YGaAl2O6 [#146] was studied in DFT (PBE), where its vL (polycrystal) equals 7.572 km s⁻¹, its isotropic aggregate VS equals 4.053 km s⁻¹ and its Debye temperature derived from elastic moduli equals 618.7 K.
In experiments on GaN (P63mc), the longitudinal speed of sound is 7.799 km/s (single crystal, average of measured single-crystal elastic constants), the transverse speed of sound is 4.44 km/s (from the single-crystal elastic constants) and the Debye temperature is 600 K (298 K). β-gallium nitride was studied in DFT (PBEsol), where its vL (polycrystal) equals 7.342 km s⁻¹, its isotropic aggregate VS equals 4.170 km s⁻¹ and its Debye temperature derived from elastic moduli equals 613.9 K.
In3AlGa2P5As [#1] was studied in PET-OMAD-S (machine-learned potential), where its vL (polycrystal) equals 5.075 km s⁻¹, its isotropic aggregate VS equals 2.765 km s⁻¹ and its Debye temperature derived from elastic moduli equals 322.4 K.
Within EAM (force field), Co3Fe [Pm-3m] is found to have a vL (polycrystal) of 5.148 km s⁻¹, an isotropic aggregate VS of 2.415 km s⁻¹ and a Debye temperature derived from elastic moduli of 361.0 K.
Within DFT (PBE), Cs2LaYZn2Te6 [#12] is found to have a vL (polycrystal) of 2.325 km s⁻¹, an isotropic aggregate VS of 1.241 km s⁻¹ and a Debye temperature derived from elastic moduli of 121.7 K.
ordered In0.4Ga0.4Al0.2P0.2As0.8 [#8] was studied in PET-OMat-S (machine-learned potential), where its vL (polycrystal) equals 4.630 km s⁻¹, its isotropic aggregate VS equals 2.632 km s⁻¹ and its Debye temperature derived from elastic moduli equals 296.8 K.
CaMg7Si4 [#215] was studied in DFT (PBE), where its vL (polycrystal) equals 7.173 km s⁻¹, its isotropic aggregate VS equals 4.388 km s⁻¹ and its Debye temperature derived from elastic moduli equals 510.7 K.
Within MACE-MPA-0 (machine-learned potential), In2GaAl3P6 [#157] is found to have a vL (polycrystal) of 6.253 km s⁻¹, an isotropic aggregate VS of 3.339 km s⁻¹ and a Debye temperature derived from elastic moduli of 392.4 K.
Within GFN1-xTB (tight binding), Sn3Si5Ge4 [P31m] is found to have a vL (polycrystal) of 4.888 km s⁻¹, an isotropic aggregate VS of 2.505 km s⁻¹ and a Debye temperature derived from elastic moduli of 284.8 K.
In the lab, TaC (Fm-3m) shows a Debye temperature of 489 K (calorimetric, computed per mole of metal atoms only, low-temperature specific heat). Within PET-OMAD-S (machine-learned potential), B1 tantalum carbide is found to have a vL (polycrystal) of 5.934 km s⁻¹, an isotropic aggregate VS of 3.267 km s⁻¹ and a Debye temperature derived from elastic moduli of 488.4 K.
Within PET-OMAD-S (machine-learned potential), In5GaP3As3 [#8] is found to have a vL (polycrystal) of 4.364 km s⁻¹, an isotropic aggregate VS of 2.352 km s⁻¹ and a Debye temperature derived from elastic moduli of 264.4 K.
In the lab, CdSe (P63mc) shows a longitudinal speed of sound of 3.63 km/s and a Debye temperature of 181 K. In the lab, CdSe (hexagonal, class 6mm, P63mc) shows a transverse speed of sound of 1540 m/s (piezoelectrically stiffened shear mode v4D). Within DFT (PBE), zincblende cadmium selenide is found to have a vL (polycrystal) of 3.464 km s⁻¹, an isotropic aggregate VS of 1.625 km s⁻¹ and a Debye temperature derived from elastic moduli of 175.3 K.
Experiment gives CsI (CsCl structure, Pm-3m) a transverse speed of sound of 1.267 km/s (polycrystal, derived from elastic constants and density, VRH average) and a Debye temperature of 126 K (298 K, from elastic constants, from room-temperature elastic constants). Experiment gives CsI (CsCl type, Pm-3m) a longitudinal speed of sound of 2.225 km/s (286 K, Hill average from single-crystal constants, ultrasonic pulse). NaCl-type cesium iodide was studied in DFT (PBEsol), where its vL (polycrystal) equals 2.037 km s⁻¹, its isotropic aggregate VS equals 1.077 km s⁻¹ and its Debye temperature derived from elastic moduli equals 93.74 K.
Within DFT (PBEsol), ordered Na2Si0.5Ge0.5O3 [#8] is found to have a vL (polycrystal) of 5.862 km s⁻¹, an isotropic aggregate VS of 3.238 km s⁻¹ and a Debye temperature derived from elastic moduli of 452.0 K.
As measured, CdO (cubic, Fm-3m) has a Debye temperature of 415 K. Within MACE-MPA-0 (machine-learned potential), zincblende cadmium oxide is found to have a vL (polycrystal) of 4.254 km s⁻¹, an isotropic aggregate VS of 1.689 km s⁻¹ and a Debye temperature derived from elastic moduli of 221.2 K.
CsSbO3 [Pm-3m] was studied in MACE-MPA-0 (machine-learned potential), where its vL (polycrystal) equals 5.252 km s⁻¹, its isotropic aggregate VS equals 3.233 km s⁻¹ and its Debye temperature derived from elastic moduli equals 433.5 K.
Within DFT (PBEsol), ordered Si1.5Ge1.5N4 [#5] is found to have a vL (polycrystal) of 9.113 km s⁻¹, an isotropic aggregate VS of 5.089 km s⁻¹ and a Debye temperature derived from elastic moduli of 772.2 K.
Within MACE-MPA-0 (machine-learned potential), TaSi [Fm-3m] is found to have a vL (polycrystal) of 4.863 km s⁻¹, an isotropic aggregate VS of 3.111 km s⁻¹ and a Debye temperature derived from elastic moduli of 401.2 K.
Within DFT (PBE), Cd6S4TeSe [#21] is found to have a vL (polycrystal) of 3.739 km s⁻¹, an isotropic aggregate VS of 1.794 km s⁻¹ and a Debye temperature derived from elastic moduli of 197.4 K.
Measurements on AlP (F-43m) find a Debye temperature of 687 K (300 K). cubic aluminum phosphide was studied in DFT (PBE), where its vL (polycrystal) equals 7.947 km s⁻¹, its isotropic aggregate VS equals 4.514 km s⁻¹ and its Debye temperature derived from elastic moduli equals 542.2 K.
Measurements on AlN (P63mc) find a longitudinal speed of sound of 10400 m/s (single crystal, thickness extensional mode) and a transverse speed of sound of 6.27 km/s (typical polycrystalline ceramic, density 3.23 g/cm3). Measurements on AlN (wurtzite, P63mc) find a Debye temperature of 1150 K. AlN [F-43m] was studied in AM05, where its vL (polycrystal) equals 10.54 km s⁻¹, its isotropic aggregate VS equals 6.070 km s⁻¹ and its Debye temperature derived from elastic moduli equals 916.9 K.
YGaO3 [#161] was studied in DFT (PBEsol), where its vL (polycrystal) equals 6.235 km s⁻¹, its isotropic aggregate VS equals 3.353 km s⁻¹ and its Debye temperature derived from elastic moduli equals 497.7 K.
rubidium cadmium bromide (RbCdBr3) [#221] was studied in PET-OMat-S (machine-learned potential), where its vL (polycrystal) equals 3.041 km s⁻¹, its isotropic aggregate VS equals 1.563 km s⁻¹ and its Debye temperature derived from elastic moduli equals 159.6 K.
Within DFT (PBEsol), Zn4SeS2Te [Amm2] is found to have a vL (polycrystal) of 4.588 km s⁻¹, an isotropic aggregate VS of 2.429 km s⁻¹ and a Debye temperature derived from elastic moduli of 288.1 K.
InAlGaSbAs2 [#5] was studied in PET-OMAD-S+D3(BJ) (machine-learned potential), where its vL (polycrystal) equals 4.257 km s⁻¹, its isotropic aggregate VS equals 2.228 km s⁻¹ and its Debye temperature derived from elastic moduli equals 251.8 K.
Within DFT (PBE), BaSr3F4Cl4 [I4mm] is found to have a vL (polycrystal) of 4.235 km s⁻¹, an isotropic aggregate VS of 2.254 km s⁻¹ and a Debye temperature derived from elastic moduli of 270.0 K.
CaCdSn2O6 [R3] was studied in DFT (PBEsol), where its vL (polycrystal) equals 5.707 km s⁻¹, its isotropic aggregate VS equals 2.932 km s⁻¹ and its Debye temperature derived from elastic moduli equals 409.1 K.
Within PET-OMAD-S (machine-learned potential), BSb [F-43m] is found to have a vL (polycrystal) of 5.593 km s⁻¹, an isotropic aggregate VS of 3.382 km s⁻¹ and a Debye temperature derived from elastic moduli of 426.2 K.
Within DFT (PBE), GaAl5P2As4 [Cm] is found to have a vL (polycrystal) of 6.077 km s⁻¹, an isotropic aggregate VS of 3.499 km s⁻¹ and a Debye temperature derived from elastic moduli of 409.0 K.
Within DFT (PBEsol), NaAg2In3S6 [#12] is found to have a vL (polycrystal) of 4.373 km s⁻¹, an isotropic aggregate VS of 2.200 km s⁻¹ and a Debye temperature derived from elastic moduli of 272.4 K.
Within MACE-MPA-0 (machine-learned potential), Nb3In [#223] is found to have a vL (polycrystal) of 4.647 km s⁻¹, an isotropic aggregate VS of 2.496 km s⁻¹ and a Debye temperature derived from elastic moduli of 311.4 K.
rocksalt yttrium phosphide [#225] was studied in WC, where its vL (polycrystal) equals 6.225 km s⁻¹, its isotropic aggregate VS equals 3.709 km s⁻¹ and its Debye temperature derived from elastic moduli equals 436.3 K.